Formula  Symmetry  Case  observed  Functional  Remark  Result
YZrF6  Fm-3m  +1% [110] uniaxial strain  -  HSE06 hybrid DFT  -  lowest Γ-point phonon frequency excluding acoustic modes (imaginary reported as negative) -195.1 1/cm
fluorite-type CoSi2  -  -  volume 12.87 Å³/atom (diffraction)  SCAN  -  atomic volume 12.4 A^3/atom
In4PBi3  P-43m  keeping the In4AsBi3 lattice  -  PET-OMat-S (machine-learned potential)  without LO-TO splitting  highest optical phonon frequency at Γ 236 1/cm
HfSiSe4  I41/amd  -  -  HSE06 hybrid DFT  -  calculated E_gap 1.59 eV
Hf2ZrGa3Al6  Fmmm  -  -  PET-OMat-S (machine-learned potential)  -  lowest Γ-point phonon frequency excluding acoustic modes (imaginary reported as negative) 66.77 1/cm
SnGe8C  R3m  -  -  PET-OMAD-S (machine-learned potential)  -  bulk modulus B_0 67 GPa
LiTlC  F-43m  -  -  PET-OMat-S (machine-learned potential)  without LO-TO splitting  highest optical phonon frequency at Γ 317 1/cm
B20 NiSi  P213  +2.4% [001] uniaxial strain  NiSi (Pnma): highest zone-centre phonon 398 cm⁻¹ (film, Raman scattering at room temperature)  vdW-DF2  without LO-TO splitting  highest optical phonon frequency at Γ 316 1/cm
TiCrRu6  P4/mmm  -  -  r2SCAN meta-GGA  -  mean density of states in a window of roughly ±0.4 eV centred on E_F 1.052 states/eV per atom; highest Gamma-point phonon wavenumber of the calculated cell 237.3 1/cm
Ru2PtAl3  Cmmm  -  -  mBEEF  -  mean density of states in a window of roughly ±0.2 eV centred on E_F 0.215 states/eV per atom
K2LaYO4  P2/m  -  -  r2SCAN meta-GGA  -  lattice parameter a 6.224 angstrom; unit cell dimension b 3.583 angstrom; c-axis length 6.545 angstrom; calculated density 4.439 g/cm3; mean nearest-neighbour (NN) spacing 2.461 angstrom; conventional unit cell angle β 108.5 deg
FeCoAl2  Fm-3m  under an applied pressure of 10 GPa  -  r2SCAN meta-GGA  -  single-crystal elastic constant C44 182.0 GPa; Poisson's ratio ν_H in the Hill approximation 0.226; polycrystalline longitudinal elastic wave velocity v_l 8.384 km/s; polycrystalline transverse sound velocity 4.986 km/s; θ_D from elastic constants 742.8 K
MgAg2GeSe4  I-4  -  -  vdW-DF3-opt1  -  hole eff. mass (directional harmonic avg.) 0.194 mₑ
AuSn2In  I-4m2  keeping the AuAg2In lattice  -  GGA-PBEsol  -  lowest Γ-point phonon frequency excluding acoustic modes (imaginary reported as negative) 87.60 1/cm
SiPtO4  I41md  -  -  GGA-PBEsol  without LO-TO splitting  highest optical phonon frequency at Γ 893 1/cm
6H-Ba4Ta2O9  P63/m  -  -  GGA-PBEsol  -  lowest Γ-point phonon frequency excluding acoustic modes (imaginary reported as negative) 37.50 1/cm; direction-averaged optical dielectric constant 3.944; directionally averaged long-wavelength refractive index 1.986; birefringence Δn (n_e − n_o) -0.124
MgCu2SiS4  Pmn21  +1.5% biaxial strain in the (001) plane, other dimensions held  unstrained MgCu2SiS4 (Pmn21): band gap 3.2 eV (powder, UV/Vis/NIR diffuse reflectance)  HSE06 hybrid DFT  -  calculated E_gap 2.97 eV
BaZrSiO5  C2/c  -  -  r2SCAN meta-GGA  -  E_form -3.39 eV/atom
Nb2In  I4/mmm  -  -  RPA@r2SCAN  -  E_form -0.04 eV/atom
Cd2HgZnSe4  Cm  +1.6% biaxial strain in the (001) plane  -  HSE06 hybrid DFT  without LO-TO splitting  highest optical phonon frequency at Γ 196 1/cm
MgSiPAs  Cc  -  -  rMS-RPBEl  -  E_form -0.40 eV/atom
CaP2O6  C2/m  -  -  r2SCAN meta-GGA  doubtful  hole eff. mass (directional harmonic avg.) 2.296 mₑ
MgCN2  Pnma  -  -  r2SCAN meta-GGA  -  atomic volume 10.6 A^3/atom
Ti3Pt3Ge2C  I-4m2  -  -  PET-OMAD-S (machine-learned potential)  without LO-TO splitting  highest optical phonon frequency at Γ 327 1/cm
Pt2Al  Cmc21  -  -  GGA-PBEsol  without LO-TO splitting  highest optical phonon frequency at Γ 356 1/cm
PbSnSSe  R3m  -0.8% uniaxial strain along [1-100]  -  HSE06 hybrid DFT  -  calculated E_gap 0.34 eV
YHOSe  P21/m  (001)-plane biaxial strain: -1.5%  -  MACE-MPA-0+D3(BJ) (machine-learned potential)  -  lowest Γ-point phonon frequency excluding acoustic modes (imaginary reported as negative) 80.65 1/cm
BiTeF  R-3m  -  -  PET-MAD-S 1.6 (machine-learned potential)  without LO-TO splitting  highest optical phonon frequency at Γ 379 1/cm
Pd2Ga3  P-3m1  keeping the Pd2Al3 lattice  -  HSE12s  -  mean density of states in a window of roughly ±0.2 eV centred on E_F 0.225 states/eV per atom
Ga5P3As2  I-4m2  -  -  GGA-PBEsol  -  atomic volume 21.1 A^3/atom
FrTl2TaO4  I-42m  -  -  MS1  -  hole eff. mass (directional harmonic avg.) 0.837 mₑ
Au2ZnSnS3Se  P1  -  -  AM05  -  atomic volume 22.5 A^3/atom